Calculated properties

1. ordered Si0.5Ge0.5 (space group R-3m, rhombohedral): PET-MAD-S 1.6 (machine-learned potential) lowest optical phonon frequency at Γ (imaginary shown as negative) 91.00 cm^-1
2. PbGe2C (space group P3m1, trigonal), (0001) in-plane biaxial strain of -1%: rev-vdW-DF2 (remark: doubtful) energy difference ΔE with respect to the unstrained lattice 2.414 meV per atom
3. CdSiN2 (space group R3m, rhombohedral): LDA G_Hill 61.07 GPa, aggregate Young's modulus Y (VRH) 162.5 GPa, elastic stiffness constant C11 227.2 GPa, elastic stiffness constant C12 104.0 GPa, elastic stiffness constant C13 105.9 GPa, elastic stiffness constant C33 394.1 GPa
4. Ti3Mn3InSb (space group Amm2, orthorhombic), (001) in-plane biaxial strain of +1.6%: PBEsol (remark: doubtful) DOS within ~0.2 eV of EF 0.843 states/eV per atom, spin polarization near the Fermi level -13.27 %, maximum local spin moment 2.526 μ_B, energy difference ΔE with respect to the unstrained lattice 4.687 meV per atom, ⟨σ∥⟩ (tension positive) 3.239 GPa
5. SnPbGe2 (space group Pmn21, orthorhombic), (001) in-plane biaxial strain of -3%: PET-OMat-S (machine-learned potential) atomic volume 30.8 Å^3/atom
6. HgBe3S3Se (space group P3m1, trigonal): SevenNet-0 (machine-learned potential) atomic volume 17.3 Å^3/atom
7. Ba2TaSnO6 (space group P4/mmm, tetragonal): PBE atomic volume 15.4 Å^3/atom
8. CaV2O6 (calcium metavanadate) (space group C2/m, monoclinic), at 1.5 gigapascals: PBE (remark: doubtful) conduction-band effective mass 5.88 m0
9. Nb2Si3C5 (space group R3m): r²SCAN calculated VBM–CBM gap 0.00 eV
10. MgTi2O4 (space group Fd-3m, cubic), (001) biaxial strain, ε∥ = +2%, ε⊥ = 0: PBEsol (remark: doubtful) energy difference ΔE with respect to the unstrained lattice 9.561 meV per atom, ⟨σ∥⟩ (tension positive) 7.347 GPa
11. α-gallium, at 2 gigapascals: PET-OMat-S (machine-learned potential) atomic volume 19.5 Å^3/atom [experiment: Ga (Cmce) at ambient pressure: volume = 19.47 Å³/atom (diffraction)]
12. FePtPdNi (space group Pmmm, orthorhombic), (100) in-plane biaxial strain of +2.4%: PBEsol atomic volume 13.3 Å^3/atom
13. ScZrRu3Ni3 (space group P-4m2, tetragonal), +0.8% uniaxial strain parallel to [110]: PBEsol average transverse strain -0.256 %
14. Ti2NbTa2Si5 (space group R3m): r2SCAN+D3(BJ)-ATM atomic volume 16.5 Å^3/atom
15. Sr2ZrSnO6 (space group Fm-3m, cubic): PBE calculated VBM–CBM gap 4.18 eV
16. LaLuO3 (lanthanum lutetium oxide) (space group P3m1, trigonal), (0001) in-plane biaxial strain of -1%: PBEsol (remark: without LO-TO splitting) ω_max(Γ) 514 cm^-1
17. TaGeSi (space group I4mm), -1% uniaxial strain along [110]: PBE cell parameter a 3.328 Å, c-axis lattice parameter 8.405 Å, crystal density 10.05 g/cc, average nearest-neighbor distance 2.715 Å, minimum first-shell distance around Si 2.705 Å, longest Si–X distance (X = first-shell neighbor) 2.847 Å
18. IrCo5 (space group Amm2, orthorhombic), at 6 gigapascals: SevenNet-0 (machine-learned potential) atomic volume 11.1 Å^3/atom
19. Ag2PbAsI (space group P3m1, trigonal), (0001) biaxial strain, ε∥ = +1.5%, ε⊥ = 0: PBEsol energy difference ΔE with respect to the unstrained lattice 3.471 meV per atom, ⟨σ∥⟩ (tension positive) 1.357 GPa
20. Ga3As2Sb (space group Imm2, orthorhombic): PBE calculated VBM–CBM gap 0.00 eV
21. SnAsSe3, sheet, +1.2% uniaxial strain in its plane, at right angles to a shortest lattice vector: PBEsol calculated VBM–CBM gap 0.62 eV
22. ordered CsCl0.5Br0.5 (space group C2/m, monoclinic): PBE (remark: doubtful) hole conductivity effective mass (directional harmonic mean) 2.574 m0
23. LaAl3O6 (space group P3m1, trigonal): r²SCAN conduction-band effective mass 1.46 m0
24. GaAl3Sb2As2 (space group Pm, monoclinic), -1% uniaxial strain parallel to [010]: HSE06@PBE calculated VBM–CBM gap 1.01 eV
25. RbNi4In6 (space group P-6m2, hexagonal): SevenNet-l3i5 (machine-learned potential) (remark: without LO-TO splitting) ω_max(Γ) 186 cm^-1
26. beta-GaSe (space group P63/mmc): PBE+D3(BJ) G_Hill 18.89 GPa, aggregate Young's modulus Y (VRH) 47.24 GPa, elastic stiffness constant C11 92.40 GPa, elastic stiffness constant C12 24.70 GPa, elastic stiffness constant C13 10.39 GPa
27. GeSn2C2 (space group Imm2, orthorhombic): LDA (remark: doubtful: the average over energy may be far from the value at the Fermi level itself, and can even change the other way) DOS within ~0.2 eV of EF 0.306 states/eV per atom
28. NbWCN (space group Pmm2, orthorhombic), applied [010]–[001] shear of +2.25%: PBEsol DOS within ~0.2 eV of EF 0.118 states/eV per atom
29. LuTe (lutetium monotelluride) (space group P63/mmc, hexagonal): PBE (remark: doubtful) formation energy from the elements -1.12 eV per atom
30. W2CrN3 (space group P-6m2, hexagonal): PBEsol (remark: not the ground state) DOS within ~0.2 eV of EF 0.772 states/eV per atom, spin polarization near the Fermi level 37.30 %, maximum local spin moment 1.459 μ_B
31. ordered Ta0.5Nb0.5C (space group P-6m2, hexagonal), at 3 gigapascals: PBEsol atomic volume 10.9 Å^3/atom
32. WP2 (space group Cmc21): optB88-vdW DOS within ~0.2 eV of EF 0.177 states/eV per atom